First-principles data

A15 Mo3Ge, platinum incorporated on the molybdenum sublattice, site fraction 1/24
functional: r²SCAN
substitution energy E_sub: 1.3 eV

WMo2Cr (F-43m), copper incorporated on the chromium sublattice, site fraction 1/8
functional: PBEsol
remark: doubtful
substitution energy E_sub: 1.2 eV

CaMnRhP2 (I-4m2), neutral rhodium vacancy, 25-atom supercell
functional: N12
DOS near E_F (about ±0.4 eV): 0.619 states/eV per atom

La2Ir2AlGa2 (Cm)
functional: r²SCAN
ρ: 9.463 g cm⁻³
⟨d_NN⟩: 2.710 Å
lattice parameter along the a axis: 10.74 Å
lattice constant b: 4.150 Å
c: 7.353 Å
β (conventional cell): 117.5 degrees

Ba3Ga2 (C2/c), (110) slab, 12.3 Å thick
functional: optPBE-vdW
remark: doubtful: it includes the strain energy of another functional's geometry
surface energy: 0.4 J/m2

ZnSnO3 (Pnc2)
functional: r²SCAN
computed E_gap: 1.6 eV
lab value: ZnSnO3 (phase not stated): band gap 3.5 eV (1e+20 carriers per cm³)

Fe2Co3Pd3 (P3m1)
functional: PBEsol
DOS near E_F (about ±0.2 eV): 1.000 states/eV per atom
spin polarization around the Fermi energy: -63.20 %
largest single-site spin moment (m_max): 2.792 Bohr magnetons

YScRhPt (P4mm), neutral scandium vacancy, supercell size: 32 atoms, reference: pure elements
functional: HSE06
remark: doubtful: it includes the strain energy of another functional's geometry
defect formation energy: 3.5 eV

BaTiO3 (C2/m), neutral oxygen vacancy (site 2 of 3), supercell size: 30 atoms, reference: pure elements
functional: PBEsol
defect formation energy: 5.7 eV

HfTa2Nb5N8 (P1), neutral niobium antisite on the tantalum site (site 1 of 2), 32-atom supercell
functional: r²SCAN+SOC
DOS near E_F (about ±0.4 eV): 0.247 states/eV per atom

NiCu4Al5 (P4/mmm), (101) surface, 5.8 Å film
functional: HSE06
computed E_gap: 0.0 eV

HfTa2TiSe8, bromine incorporated on the selenium sublattice (site 1 of 8) in a sheet, site fraction 1/32
functional: PBEsol
substitution energy E_sub: -0.5 eV

rock salt PbTe, hafnium incorporated on the lead sublattice, site fraction 1/16
functional: mTASK
largest single-site spin moment (m_max): 0.358 Bohr magnetons

Pt2AgZn2 (P4/mbm), (101) slab, 10.5 Å thick
functional: r²SCAN
DOS near E_F (about ±0.2 eV): 0.313 states/eV per atom

Ag2InGaTe4 (I-42m)
functional: HISS
computed maximum gap around the Fermi energy: 0.981 eV
computed ε(lowest unoccupied) − ε(highest occupied): 0.981 eV
lab value: AgGa0.5In0.5Te2 (alloy, I-42d): band gap 1.12 eV (film, 295 K, optical absorption edge)

Mg2CdZnO4 (I-42m), (100) slab, 9.4 Å thick
functional: r²SCAN
CBM depth below vacuum: 6.0 eV

Mn3Pt2Ni5 (Pmmm), (110) slab, 6.3 Å thick
functional: r²SCAN
⟨d_NN⟩: 2.496 Å
z_max − z_min of the slab's atomic positions: 4.382 Å
minimum atomic pair distance r_min: 2.420 Å

VCo3 (Pm-3m), Au substituting for V, 1 in 8
functional: LDA
substitution energy E_sub: 3.0 eV

MnFe2Si (Fm-3m), niobium incorporated on the silicon sublattice, site fraction 1/8
functional: mBEEF
remark: doubtful
DOS near E_F (about ±0.4 eV): 0.554 states/eV per atom
spin polarization around the Fermi energy: 94.15 %
net spin magnetization integrated over the cell: 25 Bohr magnetons
largest single-site spin moment (m_max): 2.888 Bohr magnetons

YNb2Pd9 (P4/mmm), tungsten incorporated on the niobium sublattice, site fraction 1/8
functional: PBEsol
DOS near E_F (about ±0.4 eV): 0.888 states/eV per atom

Ni5PdAgBi (Amm2)
functional: PBEsol
computed E_gap: 0.0 eV

InSbSe2 (R-3m), (11-20) slab, 18.7 Å thick
functional: HSEsol
computed E_gap: 0.0 eV

TiAuAlGa (Pmmm)
functional: PET-MAD-S 1.6 (machine-learned potential)
V/N: 16 Å^3/atom

SnSi5C4Ge2 (Pmm2), boron incorporated on the carbon sublattice (site 1 of 4), site fraction 1/16
functional: r²SCAN+D3(BJ)-ATM
DOS near E_F (about ±0.4 eV): 0.101 states/eV per atom